We ran r2SCAN+rVV10 on NaCd2Bi2 in P4/nmm and found that its volume is 31 A^3/atom.

We ran r2SCAN on a GaTa4Si(1 1 2) slab in No. 124 and found that its surface formation energy is 2.5 J/m².

When Cu2Sb-type AlMnGe in No. 129 is calculated with r2SCAN+rVV10, the volume is 15 A^3/atom. Measurements on it find a volume of 15.15 Å³/atom (diffraction).

We ran r2SCAN+U on Ti3Cr5Li4O16 in No. 8 and found that its net magnetization is 0.5 μB/atom.

When Ca2MnO4 in I4/mmm is calculated with r2SCAN with the gap of HSE06, with independent particles, the imaginary refractive index k of the film at 248 nm is 1.31 and the optical constant n of the film at a wavelength of 248 nm is 2.33.

We ran Boltzmann equation in r2SCAN, with Se's mass set to 32 on SnY2Se in No. 141 (temperature: 300, mass of: Se, mass: 32.0) (remark: without scattering by electrons; metallic, and in good metals electrons carry most of the heat; the lattice part leaves out scattering by electrons, so may be too high) and found that its phonon thermal conductivity along the b axis at T = 300 K from r²SCAN Boltzmann transport calculations with the mass of one atomic species modified is 12.64 W/mK and its c-axis lattice thermal conductivity at 300 K from the Boltzmann transport equation in r2SCAN with the atomic mass of one element altered is 7.96 W/mK.

When K2CuNbS4 in Fddd is calculated with an optimally tuned hybrid (PBE-based, with a spin-orbit correction), the calculated difference between the minimum direct gap and the fundamental gap with the optimally tuned hybrid functional is 0.22 eV.

When BN in No. 42 is calculated with DD-RSH-CAM, the calculated band-gap energy is 5.8 eV. When BN (hexagonal, P63/mmc) is measured, the band gap is 6.4 eV (approximate).

When Al2ZnRh3 in No. 123 is calculated with r2SCAN, the D_calc is 8.98 g/cc, the formation energy with respect to competing phases is -5 meV atom⁻¹, the cohesive energy Ec is 5.14 eV atom⁻¹ and the D(EF) is 0.21 per eV per atom.

We ran derived from AMSET without the carriers' screening of phonons (r2SCAN's bands fitted to HSE06's, with spin-orbit coupling), and from the phonons' Boltzmann equation (r2SCAN) on In2ZnGeN4 in No. 31 (temperature: 300) and found that its n-type zT_max at 900 K with κ_lat extrapolated from 300 K is 0.0424.

We ran HSE06 on ordered Mg0.5Zn0.5Te in No. 115 and found that its calculated smallest direct gap is 2.55 eV.

When GaCdON in No. 29 is calculated with DD-RSH-CAM with spin-orbit coupling, the calculated band-gap energy is 2.1 eV.

We ran r2SCAN, from the Fermi surface on RhNi3Si4 in No. 6 and found that its ⟨ωp⟩ is 4.23 eV.

We ran r2SCAN+rVV10 on SnK2Te3 in No. 64 and found that its net magnetization is 0.0 μB/atom.

When Mo3SrO10 in No. 14 is calculated with r2SCANh, the calculated band-gap energy is 3.5 eV.

When BaB2F8 in No. 12 is calculated with r2SCAN, the G-modulus is 15 GPa and the Young's modulus is 41 GPa.

When a Pt4Y3Ge6(1 0 2) slab in No. 11 is calculated with r2SCAN, the surface formation energy is 1.2 J/m².

When Mg(BF4)F in C2/c is calculated with r2SCAN, the D_calc is 2.67 g/cc, the formation energy with respect to competing phases is 16 meV atom⁻¹ and the cohesive energy Ec is 5.12 eV atom⁻¹.

We ran r2SCAN on CoSc2P in No. 38 and found that its bulk modulus is 106 GPa.

We ran HSE06 on Bi2MgNb2O9 in I4/mmm and found that its calculated smallest direct gap is 3.56 eV and its calculated band gap with SOC is 2.87 eV.

We ran PBEsol on a SnZr2N(10-10) slab in No. 194 and found that its workfunction is 3.5 eV.

We ran HSE06+D3 on Li2CsBS3 in No. 62 and found that its calculated smallest direct gap is 4.20 eV, its D_calc is 2.79 g/cc and its formation energy with respect to competing phases is -1 meV atom⁻¹.

When Ni6MnAs in No. 225 is calculated with r2SCAN+rVV10, the net magnetization is 0.9 μB/atom.

We ran Boltzmann equation in r2SCAN on ZrTi3In2N2 in P3m1 and found that its coherence fraction κC/(κP + κC) at 300 K from r2SCAN BTE calculations is 0.36 % and its mean relative phonon linewidth at 300 K (r2SCAN) is 0.7 %.